Computed values

HSE06 gives AcCuSe₂ (Pnma) a calculated Eg^dir of 1.53 eV. Our DFT code (PBEsol) gives InP: the InP(110) surface with 2 O and 2 H added, and 3 In removed, structure 7cf95d an energy relative to the starting structure of 0.57 eV. r2SCAN+rVV10 gives the (0001) surface of α-Ta2C (P-3m1) an E_vac − EF of 5.04 eV. VASP (PBEsol with hybrid band edges) gives GaAs:Be (N_Be = 10^19 cm⁻³, T_growth = 875 °C, anion share = 0.45) a log10 of the p-type carrier density in 1/cm³ of 19.00, a base-10 logarithm of the compensating charge per cubic centimeter of 15.28 and a dopant supersaturation of -0.490 eV. r2SCAN gives CsBaScGe2O7 (P21/m) a crystal density of 5.12 g/cc, a formation energy ΔEcp relative to the most competing phases of 0 meV per atom and a cohesive energy per atom of 5.43 eV atom⁻¹. r2SCAN+rVV10 predicts that a (111) slab of fcc lanthanum trihydride has a surface energy σ of 0.80 J/m². r2SCAN+rVV10 predicts that NaGaIBr (Cmcm) has a ΔEf of -0.98 eV atom⁻¹. r2SCAN gives YbPt2Si2 (I4/mmm) a crystal density of 12.04 g/cc, a formation energy ΔEcp relative to the most competing phases of 60 meV per atom, a cohesive energy per atom of 5.57 eV atom⁻¹ and a DOS at the Fermi level of 0.79 per eV per atom. r2SCAN gives UGeTe (P21/m) a crystal density of 9.27 g/cc, a formation energy ΔEcp relative to the most competing phases of 66 meV per atom, a cohesive energy per atom of 4.60 eV atom⁻¹ and a DOS at the Fermi level of 0.57 per eV per atom. In experiments on UGeTe (tetragonal, I4/mmm), the density is 9.81 g/cm³ (X-ray density). r2SCAN predicts that Si: silicon with 2 Cu and 1 H added, in charge state −1, structure 34ed9f has an energy relative to the starting structure of -0.88 eV. PBE, with faces that a learned potential relaxed and DFT didn't gives EuCo₂P₂ (I4/mmm) (face: (0 0 1)) an E_form of a 5 nm particle from MLFF-relaxed slabs not re-relaxed in DFT of -0.771 eV atom⁻¹. the study of a defect (r2SCAN, against HSE06's band edges) gives a P_{S} center in defect chalcopyrite cadmium thioaluminate (I-4) a defect formation energy at mid-gap under the most favorable growth conditions of 1.39 eV. r2SCAN predicts that NiGaGe (F-43m) has a ΔEf of -0.27 eV atom⁻¹. r2SCAN+rVV10 predicts that a (001) slab of Hf₂N₂Te (I4/mmm) (another cut) has a surface energy σ of 1.58 J/m². r2SCAN predicts that Li₂BeCl₄ (Fd-3m) has a crystal density of 2.22 g/cc, a formation energy ΔEcp relative to the most competing phases of 45 meV per atom and a cohesive energy per atom of 3.59 eV atom⁻¹. drift-diffusion with the PBEsol/HSE06 barrier gives TiC-gated MOS stack of 2.9-nm-thick HfO₂ on 0.4-nm-thick SiO₂ incorporating 3 N at the oxygen plane, 4 Ga at the contact plane and 3 B at the second atomic plane a gate-source threshold voltage of 0.406 V and a channel charge Qch/q of 4.57 10¹²/cm². r2SCAN gives the (0001) surface of Au2Ge5Te6Se2 (P-3m1) an E_vac − EF of 5.59 eV. HSE06, with the vacuum from r2SCAN+rVV10 predicts that a (100) slab of ordered CuAlSe₀.₅S₁.₅ (Pm) has an IP (HSE06) of 5.75 eV and a hybrid-functional (HSE06) electron affinity at the most stable facet of 2.98 eV. r2SCAN predicts that LaNi₃ (R-3m) has an average volume per atom of 15.0 Å³/atom. Experimentally, it has a volume of 15.56 Å³/atom (diffraction). r2SCAN gives TlTi6S8 (P-3) a net magnetic moment μ of 0.00 μB/atom. PBEsol gives NbRhSb (Pnma) a crystal density of 10.12 g/cc and a DOS at the Fermi level of 0.69 per eV per atom. r2SCAN predicts that Sc₂Ni₂Cl (P6₃/mmc) has a crystal density of 4.40 g/cc, a formation energy ΔEcp relative to the most competing phases of 209 meV per atom, a cohesive energy per atom of 4.54 eV atom⁻¹ and a DOS at the Fermi level of 1.05 per eV per atom. r2SCAN predicts that A15 Mo₃Ir has a net magnetic moment μ of 0.00 μB/atom. r2SCAN+rVV10 gives ordered Na₂Mg₀.₅Hg₀.₅F₄ (P-1) a crystal density of 4.14 g/cc, a formation energy ΔEcp relative to the most competing phases of 52 meV per atom and a cohesive energy per atom of 3.86 eV atom⁻¹.